Computed values

crystal & symmetry & functional & V/N [Å³ per atom] & experiment \\
\hline
triclinic NbS$_{2}$Br$_{2}$ & P$\bar{1}$ & rev-vdW-DF2 & 24.2 & - \\
orthorhombic ZnAg$_{3}$ & Imm2 & PET-MAD-S 1.6 (machine-learned potential) & 16.6 & - \\
h-WO$_{3}$ & P6/mmm & BLYP & 15.8 & volume 14.99 Å³/atom (diffraction) \\
MoSi2-type Au$_{2}$Al & - & r2SCAN & 16.4 & - \\
L12 Pd$_{3}$Pt & - & LAK & 16.2 & - \\
monoclinic Sn$_{2}$PbGeSi$_{4}$O$_{16}$ & Cm & MACE-MPA-0 (machine-learned potential) & 10.1 & - \\
orthorhombic NaGe$_{2}$N$_{3}$ & Cmc2$_{1}$ & PBE & 12.6 & - \\
cubic In$_{3}$GaSb$_{4}$ & P$\bar{4}$3m & PBE & 35.3 & - \\